{"formula": "bixbyite indium oxide", "sg": "Ia-3, cubic", "xc": "PBE+D3", "ΔH_f [eV/atom]": -1.63, "lab value": "formation enthalpy -925.79 kJ/mol (cubic, 298.15 K)"}
{"formula": "Heusler AlHfPd2", "xc": "r2SCAN+D4", "ΔH_f [eV/atom]": -0.83}
{"formula": "DyFeO3 orthoferrite", "xc": "hybrid DFT (HSE06)", "remark": "of the electrons alone, at long wavelengths", "RI": 2.23, "birefringence Δn": 0.0507, "lab value": "size of the birefringence 0.034 (orthorhombic perovskite, at 633 nm)"}
{"formula": "TlHgCl3", "sg": "Pnma", "xc": "vdW-DF-cx", "ΔH_f [eV/atom]": -0.89}
{"formula": "spinel cadmium chromium sulfide", "sg": "Fd-3m, cubic", "xc": "PBE0", "magnetic moment per atom [μB per atom]": 0.86, "lab value": "saturation moment per atom 0.8286 μB (single crystal, 4.5 K, SQUID magnetometry at 1 T)"}
{"formula": "orthorhombic MoBr3 (molybdenum tribromide)", "sg": "Pmmn, orthorhombic", "xc": "LAK", "remark": "in its own antiferromagnetic order", "magnetic moment per atom [μB per atom]": 0.00}
{"formula": "berthierite (FeSb2S4)", "sg": "Pnma, orthorhombic", "xc": "DFT (r2SCAN)", "a-axis lattice constant [Å]": 11.583, "cell parameter along the b axis [Å]": 3.754, "c-axis lattice parameter [Å]": 14.398, "lab value": "a = 11.423, b = 3.765, c = 14.174 Å (diffraction, on the paper's own axes)"}
{"formula": "fcc calcium", "sg": "Fm-3m, cubic", "xc": "r2SCAN+D3", "magnetic moment per atom [μB per atom]": 0.00}
{"formula": "gadolinium aluminate perovskite", "xc": "hybrid DFT (HSE06)", "mean atomic volume [Å3/atom]": 10.3, "lab value": "volume 10.38 Å³/atom (295 K, diffraction)"}
{"formula": "C15 Al2Ca", "xc": "hybrid DFT (HSE06)", "mean atomic volume [Å3/atom]": 21.5, "lab value": "volume 21.49 Å³/atom (diffraction)"}
{"formula": "α-bismuth triborate", "xc": "r2SCAN+D4", "a-axis lattice constant [Å]": 7.184, "cell parameter along the b axis [Å]": 4.873, "c-axis lattice parameter [Å]": 6.499, "lattice angle β [degrees]": 104.91, "lab value": "a = 7.116, b = 4.993, c = 6.508 Å (monoclinic, crystal structure from earlier work, on the paper's own axes)"}
{"formula": "monoclinic GaBa2Se4", "sg": "P2_1/c, monoclinic", "xc": "B3LYP", "mean atomic volume [Å3/atom]": 33.1}
{"formula": "B1 yttrium antimonide", "xc": "DFT (r2SCAN)", "incompressibility [GPa]": 64, "lab value": "bulk modulus 66 GPa (NaCl type)"}
{"formula": "alpha-copper indium diselenide", "xc": "revPBE+D3", "mean atomic volume [Å3/atom]": 24.1, "lab value": "volume 24.30 Å³/atom (293 K, diffraction)"}
{"formula": "spinel mercury chromium sulfide", "xc": "PBEsol, harmonic, on the crystal relaxed again in that", "remark": "without LO-TO splitting", "highest phonon wavenumber at q = 0 (without LO–TO splitting) [1/cm]": 377}
{"formula": "cubic thallium(III) oxide", "xc": "B3LYP", "theoretical smallest direct band-gap energy E_g,dir [eV]": 0.42, "lab value": "band gap 1.4 eV (degenerate n-type)"}